formula & space group & system & theory & remark & result & measured \\
\hline
WGeSi & Cm & antimony substituting for germanium (Sb$_{Ge}$) (site 3 of 5), dopant: Sb, 6.67% & optB88-vdW & - & density of states within about 0.4 eV of the Fermi level 0.198 states/eV per atom & - \\
NbMoC$_2$ & P$\bar{3}$m1 & neutral niobium on the molybdenum site (Nb$_{Mo}$), supercell size: 36 atoms & r²SCAN & - & density of states within about 0.4 eV of the Fermi level 0.559 states/eV per atom & - \\
C15 TaCo2 & Fd-3m & - & SCAN & - & density of states within about 0.4 eV of the Fermi level 0.917 states/eV per atom; spin polarisation near the Fermi level 18.22 %; largest spin moment on one atom 1.379 μB & - \\
Sn$_3$Ge$_8$C & Pm & - & r²SCAN & - & density of states within about 0.4 eV of the Fermi level 0.122 states/eV per atom & - \\
PtCuAl$_4$ & I422 & tin substituting for aluminum (Sn$_{Al}$), sublattice concentration 1/16 & r2SCAN+rVV10 & - & density of states within about 0.4 eV of the Fermi level 0.329 states/eV per atom & - \\
Ag$_3$CuNi$_2$Sn$_2$ & Amm2 & neutral silver vacancy (V$_{Ag}$) (next to 4 Ag, 4 Ni and 4 Sn), supercell size: 32 atoms & GGA-PBEsol & - & density of states within about 0.4 eV of the Fermi level 0.512 states/eV per atom & - \\
TiAl & Pmmm & - & LDA & - & density of states within about 0.4 eV of the Fermi level 0.983 states/eV per atom & - \\
HfWCN & P3m1 & sulfur substituting for nitrogen (S$_{N}$), dopant: S, 25% & GGA-PBEsol & - & density of states within about 0.4 eV of the Fermi level 0.348 states/eV per atom & - \\
fcc Ir & Fm$\bar{3}$m & - & revPBE & - & density of states within about 0.4 eV of the Fermi level 1.017 states/eV per atom; Drude plasma energy (mean over directions) 10.36 eV; resistivity times mean free path, ρλ (mean over directions) 3.744 10⁻¹⁶ Ω m² & Ir (Fm-3m): product of resistivity and mean free path = 3.8 10⁻¹⁶ Ω m² (film, 295 K, by Fuchs' model, Fuchs-Sondheimer fit of resistivity against thickness) \\
CaCo2As2 & I4/mmm & neutral Co vacancy, 25-atom cell & GGA-PBE & - & density of states within about 0.4 eV of the Fermi level 0.682 states/eV per atom; spin polarisation near the Fermi level 5.23 %; net spin moment of the cell 5.216 μB; largest spin moment on one atom 0.701 μB & - \\
SrHfZn$_4$Sb$_4$ & P2/m & indium substituting for zinc (In$_{Zn}$) (7-fold site), dopant: In, 25% & r2SCAN+rVV10 & - & density of states within about 0.4 eV of the Fermi level 0.342 states/eV per atom & - \\
TaVS4 & P-6m2 & Sb substituting for Ta, 1 in 4 & PBE+D3(BJ) & - & density of states within about 0.4 eV of the Fermi level 0.477 states/eV per atom; spin polarisation near the Fermi level -19.01 %; net spin moment of the cell 3.385 μB; largest spin moment on one atom 0.788 μB & - \\
WGe$_2$SiO$_8$ & Cmm2 & neutral oxygen vacancy (V$_{O}$) (site 3 of 4), supercell size: 24 atoms & r²SCAN & - & density of states within about 0.4 eV of the Fermi level 0.207 states/eV per atom & - \\
BaSrCa8 & P4/m & - & TPSS & doubtful: the average over energy may be far from the value at the Fermi level itself, and can even change the other way & density of states within about 0.4 eV of the Fermi level 1.220 states/eV per atom & - \\
AgSbI$_4$ & P3m1 & bismuth substituting for antimony (Bi$_{Sb}$), sublattice concentration 1/4 & PBEsol+D3(BJ) & doubtful: the average over energy may be far from the value at the Fermi level itself, and can even change the other way & density of states within about 0.4 eV of the Fermi level 0.431 states/eV per atom & - \\
ordered Hf$_{0.5}$Ti$_{0.5}$Si$_2$ & P2$_1$/m & neutral silicon vacancy (V$_{Si}$) (site 2 of 4), supercell size: 24 atoms & GGA-PBEsol & - & density of states within about 0.4 eV of the Fermi level 0.313 states/eV per atom & - \\
ordered NbAs$_{0.25}$P$_{0.75}$ & Pmm2 & neutral phosphorus vacancy (V$_{P}$) (site 3 of 3), supercell size: 32 atoms & r²SCAN & - & density of states within about 0.4 eV of the Fermi level 0.340 states/eV per atom & - \\
HfTaCN & R3m & neutral hafnium on the tantalum site (Hf$_{Ta}$), supercell size: 28 atoms & GGA-PBEsol & - & density of states within about 0.4 eV of the Fermi level 0.272 states/eV per atom & - \\
Au$_2$AgSn & P$\bar{6}$m2 & aluminum substituting for tin (Al$_{Sn}$), sublattice concentration 1/8 & LDA & - & density of states within about 0.4 eV of the Fermi level 0.428 states/eV per atom & - \\
TiTaAl$_6$ & P4/mmm & tungsten substituting for titanium (W$_{Ti}$), doped at 1 in 4, biaxially strained by +1% in the (001) plane & GGA-PBE & - & density of states within about 0.4 eV of the Fermi level 0.277 states/eV per atom & - \\
Co$_2$Ir$_2$C & P4/mmm & - & PW91 & - & density of states within about 0.4 eV of the Fermi level 1.318 states/eV per atom; spin polarisation near the Fermi level -29.32 %; largest spin moment on one atom 1.508 μB & - \\
MgAl$_3$B$_8$ & P6/mmm & carbon substituting for boron (C$_{B}$) (site 2 of 2), dopant: C, 3.12% & PBE+D3(BJ) & doubtful: the cell isn't fully relaxed & density of states within about 0.4 eV of the Fermi level 0.107 states/eV per atom & - \\
Ti$_4$V$_4$Mn$_4$FeCo$_3$ & I4mm & - & GGA-PBEsol & - & density of states within about 0.4 eV of the Fermi level 0.787 states/eV per atom; spin polarisation near the Fermi level 16.39 %; largest spin moment on one atom 0.537 μB; energy of mixing from TiVMnFe and TiVMnCo in the P4mm structure 1.362 meV/atom & - \\
MoN & P6$_3$/mmc & - & WC & - & density of states within about 0.4 eV of the Fermi level 0.446 states/eV per atom & - \\